Computed values

Ni | PBE | density of states N(E) averaged over approximately EF ± 0.4 eV: 1.533 states/eV per atom | degree of spin polarisation around EF: -71.62 % | maximum site-projected spin moment: 0.691 μ_B [experiment: ordered moment 0.6 μB (for Ni, reduced to saturation at 0 K)]
Nb4CN2 (I-4m2) | PBEsol | bulk modulus: 290 GPa
Y3Ga2InN6 (Cm, #8) | PBEsol | calculated density: 6.685 g cm⁻³ | average nearest-neighbor distance ⟨dNN⟩: 2.201 Å | cell length a: 16.70 Å | lattice constant b: 3.277 Å | lattice parameter c: 5.787 Å | conventional-cell β: 108.3 °
covellite CuS (P6_3/mmc, #194), point defect Vac_S⁰ (5-fold site), 36-atom cell, S-rich | PBE+D4 (remark: doubtful: it includes the strain energy of another functional's geometry) | defect formation enthalpy ΔHf: 3.14 eV
TiWGe2Si2 (100) (C2, #5), 8.3 Å film | r2SCAN (remark: doubtful: it includes the strain energy of another functional's geometry) | specific surface energy: 1.58 J m⁻²
HgZnSeTe (R3m, #160) | PBE+D3 | theoretical E_gap: 0.00 eV
Li2RhGa (110) (F-43m, #216), 6.3 Å film | PBEsol | workfunction: 3.75 eV
ZrTiSi4 (F222), (110) surface, 6.4 Å film | PBE | average nearest-neighbor distance ⟨dNN⟩: 2.507 Å | geometric slab thickness excluding atomic radii: 5.720 Å | minimum atomic pair distance r_min: 2.439 Å